{"compound": "ordered In0.4Ga0.2Al0.4P (11-20)", "space_group": "R3m", "system": "6.0 Å thick film", "method": "revPBE+D3(BJ)", "remark": "doubtful: it includes the strain energy of another functional's geometry", "surface energy σ [J/m²]": 1.08}
{"compound": "HfMoN2", "space_group": "P-6m2", "system": "(11-20) surface, 6.0 Å film", "method": "PET-OMat-S (machine-learned potential)", "surface energy σ [J/m²]": 1.11}
{"compound": "GeNiPdSi (100)", "space_group": "Pmn2_1", "system": "5.0 Å thick film", "method": "r2SCAN meta-GGA", "vacuum work function [eV]": 4.53}
{"compound": "LaLuO2S", "space_group": "P3m1", "system": "Sr substituting for La, under +1.5% of biaxial strain in the (0001) plane (on the ordered crystal's own axes), 1 in 7", "method": "DFT (PBE)", "cell spin magnetic moment [μ_B]": 0.999, "largest on-site spin moment [μ_B]": 0.148}
{"compound": "SnO2", "space_group": "Pbca", "system": "neutral O vacancy (site 2 of 2), 48-atom cell", "method": "DFT (PBEsol)", "avg. 1NN radial relaxation around the defect (+ outward, − inward) [Å]": -0.027, "largest atomic shift in the host crystal [Å]": 0.174}
{"compound": "CdCl6Ti", "space_group": "C2", "method": "PBE+D3(BJ)", "Voigt–Reuss–Hill shear modulus [GPa]": 6.03, "isotropic Young's modulus in the Voigt–Reuss–Hill (VRH) scheme [GPa]": 15.73, "isotropic Poisson ratio (VRH)": 0.305}
{"compound": "C3Hf2NZr2", "space_group": "R-3m", "system": "Mo-on-Hf substitution (Mo(Hf)), sublattice concentration 1/8", "method": "r2SCAN meta-GGA", "energy of substitution [eV]": 3.27}
{"compound": "AsIn3Sb2 (100)", "space_group": "I-4m2", "system": "6.9 Å thick film", "method": "PET-OMat-S (machine-learned potential)", "surface energy σ [J/m²]": 0.39}
{"compound": "cotunnite-type CaH2", "space_group": "Pnma", "system": "Lu substituting for Ca, 1 in 8", "method": "DFT (PBEsol)", "remark": "doubtful", "cell spin magnetic moment [μ_B]": 0.172, "largest on-site spin moment [μ_B]": 0.011}
{"compound": "Hf2N8PbSi3", "space_group": "Pm", "method": "DFT (PBEsol)", "remark": "doubtful: it includes the strain energy of another functional's geometry", "formation enthalpy [eV atom⁻¹]": -0.97}
{"compound": "Ag2GeS3", "space_group": "Cmc2_1", "measured": "volume 22.06 Å³/atom (diffraction)", "method": "DFT (PBEsol)", "mean atomic volume [Å³/atom]": 21.6}
{"compound": "LiAg2Ge", "system": "(110) film, about 9 Å thick, with Mg for the outermost Ag", "method": "DFT (PBE)", "average nearest-neighbour interatomic distance [Å]": 2.726, "geometric thickness (center to center of the outermost atoms) [Å]": 7.244, "d_NN between a substituted site and the rest of the film [Å]": 2.754}
{"compound": "LaO3Y (010)", "space_group": "P2_1/m", "system": "7.5 Å thick film", "method": "r2SCAN meta-GGA", "conduction band minimum below the vacuum level [eV]": 1.00}
{"compound": "CrP2Se8V", "space_group": "C2", "system": "2D slab, 2L", "method": "r2SCAN+rVV10", "largest on-site spin moment [μ_B]": 2.912}
{"compound": "ordered Sn0.75Si0.25C", "space_group": "P-43m", "method": "DFT (PBEsol)", "Vickers hardness H_V from an empirical formula [GPa]": 15.40, "polycrystalline P-wave velocity [km/s]": 6.803, "polycrystalline transverse sound velocity [km/s]": 4.035, "elastic Debye temperature θ_D [K]": 547.8}
{"compound": "Cd2Pb3Se5 (010)", "space_group": "C2/m", "system": "12.0 Å thick film", "method": "r2SCAN meta-GGA", "surface energy σ [J/m²]": 0.20}
{"compound": "NdRh2Si2 (100)", "space_group": "I4/mmm", "system": "6.1 Å thick film", "method": "DFT (PBEsol)", "vacuum work function [eV]": 4.11}
{"compound": "CoNiPd", "space_group": "P-3m1", "system": "Zn-on-Co substitution (Zn(Co)), doped with 25% zinc", "method": "DFT (PBE)", "mean density of states in a window of roughly ±0.4 eV centred on E_F [states/eV per atom]": 1.179, "spin polarization P close to the Fermi level [%]": -60.84, "cell spin magnetic moment [μ_B]": 8.526, "largest on-site spin moment [μ_B]": 1.869}
{"compound": "diaspore (AlHO2)", "system": "(010) face, 4.3 Å thick film", "method": "HSE06@PBE", "conduction band minimum below the vacuum level [eV]": 4.13}
{"compound": "chalcopyrite AgGaSe2", "space_group": "I-42d", "system": "(110) surface, 6.4 Å film", "method": "PBEsol+D3(BJ)", "remark": "doubtful: it includes the strain energy of another functional's geometry", "surface energy σ [J/m²]": 0.57}
{"compound": "AlH3", "space_group": "Pnnm", "system": "(010) surface, 11.0 Å film", "method": "PBEsol+D3(BJ)", "conduction band minimum below the vacuum level [eV]": 3.52}
{"compound": "ordered PbZrSe2.5S0.5", "space_group": "Pm", "method": "DFT (PBE)", "remark": "doubtful: it includes the strain energy of another functional's geometry", "formation energy referenced to the R3m phases of PbZrS3 and PbZrSe3 [meV/atom]": -6.283}
{"compound": "CoGeNiSi (110)", "space_group": "P4mm", "system": "8.9 Å thick film", "method": "DFT-LDA", "mean density of states in a window of roughly ±0.2 eV centred on E_F [states/eV per atom]": 0.590}
{"compound": "Bi2GeSe4", "space_group": "R3m", "method": "r2SCAN+rVV10", "electron band mass [m_0]": 0.57}